According to DFT (LDA), Hf2NiAl3 [R-3m] has a V/N of 16 Å³/atom. At the WC level, Ba₂CaGaO (barium calcium gallium oxide) [No. 123] shows a V/N of 28 Å³/atom. At the r2SCAN-L level, ZrTiNi2Ge4 [P4mm] (at 10 GPa) shows a V/N of 14 Å³/atom. Experiment gives FePt (P4/mmm) at ambient pressure a volume of 13.80 Å³/atom (diffraction). According to DFT (r2SCAN), L10 iron platinum [No. 123] (under an applied pressure of 6 GPa) has a V/N of 14 Å³/atom. At the r2SCAN+SOC level, the Sr-Mg-Ag compound SrMgAg₂ [No. 166] shows a V/N of 26 Å³/atom. According to r2SCAN+rVV10, Y2Mn2CoCuGe4 [C222] has a V/N of 17 Å³/atom. According to HSE06+D3(BJ), ZrMoS₄ (zirconium molybdenum sulfide) [No. 59] (ε_[100] = +2.4%, uniaxial) has a V/N of 19 Å³/atom. At the rVV10 level, PdPtSn₂S₈ (palladium platinum tin sulfide) [No. 2] shows a V/N of 21 Å³/atom. According to MACE-MPA-0 (machine-learned potential), AlIn₂AsSb₂ [No. 119] has a V/N of 32 Å³/atom. According to DFT (r2SCAN), Ca₂SrBaSb₂O [No. 107] (under biaxial strain of -3.6% in the (001) plane) has a V/N of 28 Å³/atom. Experimentally, AgVO3 (C2/c) has a volume of 14.08 Å³/atom (diffraction). According to CHGNet 0.3.0 (machine-learned potential), AgVO₃ (silver metavanadate) [No. 167] has a V/N of 11 Å³/atom. At the PET-MAD-S 1.6 (machine-learned potential) level, Ca₂BeN₂ (calcium beryllium nitride) [No. 139] shows a V/N of 14 Å³/atom.